Calculated properties

When Ge2SiN4 [R3m, rhombohedral] (biaxially strained by +1.5% in the (0001) plane) is calculated with PBE+D3, the hole conductivity effective mass (directional harmonic mean) is 0.713 m_e.
When Sr2CaV2O7 [I4/mmm, tetragonal] is calculated with PBE+U, the net magnetic moment μ is 0.0 μ_B/atom.
We ran PBEsol on SnO2 [C2221, orthorhombic] and found that its volume per atom is 23 Å^3/atom. Experimentally, SnO2 (P42/mnm) has a volume of 11.92 Å³/atom (diffraction).
When Ruddlesden–Popper Sr3V2O7 [I4/mmm] (-2% uniaxial strain along [001]) is calculated with PET-OMAD-S (machine-learned potential), the strain-induced change in total energy is 3.444 meV per atom and the σ_uniaxial (tensile > 0) is -4.803 GPa.
We ran r²SCAN on 4H-SiC (initialized in the P63mc phase) and found that its volume per atom is 10 Å^3/atom. Experimentally, SiC (24-layer polytype, R3m) has a volume of 10.37 Å³/atom (diffraction).
When CeGa2Al2 [I4/mmm, tetragonal] is calculated with PW91, the calculated energy band gap is 0.0 eV. As measured, it has a band gap of 0 eV (a metal, no gap).
We ran PBEsol on CaS3 [Pmm2] (remark: doubtful: the k-mesh, or the interpolation on it, may be too coarse) and found that its a-axis length is 4.177 Å, its lattice parameter b is 5.142 Å, its cell parameter along the c axis is 3.886 Å, its crystal density is 2.711 g cm⁻³, its mean NN distance is 2.469 Å and its shortest Ca nearest-neighbour distance is 2.798 Å.
We ran r²SCAN on Ca2TiSnO6 [Amm2, orthorhombic] and found that its hole conductivity effective mass (directional harmonic mean) is 1.481 m_e.